Calculated properties

Q: What does r²SCAN+rVV10 give for IrMnO4 in No. 10 ((100) biaxial strain, ε = +2%) (remark: doubtful)?
A: The magnetic moment is 0.3 Bohr magnetons per atom.

Task: estimate the PBEsol+SOC result for CuAgIrCo in No. 25.
Answer: magnetic moment 0.5 Bohr magnetons per atom

Task: estimate the PBEsol result for PbPu in No. 65.
Answer: magnetic moment 2.9 Bohr magnetons per atom

Task: estimate the HSE06 result for Cr2NbSe5S in No. 8 (+0.5% [010] uniaxial strain).
Answer: magnetic moment 0.6 Bohr magnetons per atom

Q: What does PBEsol give for FeLaO3 in No. 74?
A: The magnetic moment is 0.6 Bohr magnetons per atom.
Experimentally, FeLaO3 (orthorhombic perovskite, Pnma) has a saturation moment per atom of 0.0088 μB (single crystal, in a saturating field, weak ferromagnetic moment of canted antiferromagnet, bulk).

Task: estimate the r²SCAN+rVV10 result for AgFeO4 in No. 82 ((100) biaxial strain, ε = +0.8%).
Answer: magnetic moment 0.2 Bohr magnetons per atom

Q: What does LDA (VWN) give for USiS in No. 129 ((001) biaxial strain, ε = +0.8%)?
A: The magnetic moment is 0.5 Bohr magnetons per atom.

Task: estimate the rMS-RPBEl result for Ni4PdPtFe2 in No. 25.
Answer: magnetic moment 1.3 Bohr magnetons per atom

Q: What does r²SCAN give for FeRu2Nb in No. 123?
A: The magnetic moment is 1.1 Bohr magnetons per atom.

Task: estimate the r²SCAN result for Ni2Co3 in No. 123.
Answer: magnetic moment 1.4 Bohr magnetons per atom
In the lab, Co0.6Ni0.4 (alloy, Fm-3m) shows a saturation moment per atom of 1.33 μB.

Q: What does PBEsol give for Ga5FeOs4 in No. 123?
A: The magnetic moment is 0.1 Bohr magnetons per atom.

Task: estimate the r²SCAN result for NiMnSi in No. 194 (at a pressure of 1.5 GPa).
Answer: magnetic moment 1.2 Bohr magnetons per atom
Experimentally, NiMnSi (orthorhombic Co2P type, Pnma) at ambient pressure has a saturation moment per atom of 0.837 μB (powder, Faraday method).

Q: What does HSE06+D3(BJ) give for Ce2GeCl2 in P-3m1?
A: The magnetic moment is 0.4 Bohr magnetons per atom.

Q: What does rMS-RPBEl give for MnIr in No. 123?
A: The magnetic moment is 0.0 Bohr magnetons per atom.

Q: What does HSE06 give for Zn2MnSrBaAs2O2 in No. 107 ((001) biaxial strain, ε = -0.5%)?
A: The magnetic moment is 0.5 Bohr magnetons per atom.

Task: estimate the PBEsol result for USnS in P4/nmm.
Answer: magnetic moment 0.7 Bohr magnetons per atom

Q: What does PBEsol give for VSnF5 in No. 71 (opposite spins on successive (001) layers)?
A: The magnetic moment is 0.0 Bohr magnetons per atom.

Q: What does WC give for UPTe in No. 129?
A: The magnetic moment is 0.5 Bohr magnetons per atom.
In experiments on UPTe (I4/mmm), the saturation moment per atom is 0.4567 μB (5 K, spontaneous moment from easy-axis magnetisation).

Q: What does mBEEF give for FeRuPt4Ni4 in P4mm?
A: The magnetic moment is 0.8 Bohr magnetons per atom.

Task: estimate the MVS result for Cu3V in No. 221.
Answer: magnetic moment 0.8 Bohr magnetons per atom

Task: estimate the LDA+U result for ReKCsBr6 in No. 216 (remark: not the ground state).
Answer: magnetic moment 0.3 Bohr magnetons per atom

Task: estimate the r²SCAN result for VSc3N4 in No. 13.
Answer: magnetic moment 0.0 Bohr magnetons per atom

Q: What does BEEF-vdW give for MnMg6O8 in No. 225?
A: The magnetic moment is 0.2 Bohr magnetons per atom.

Q: What does HSE06 give for GaCo2Sc3 in No. 123 (ferromagnetic order)?
A: The magnetic moment is 0.2 Bohr magnetons per atom.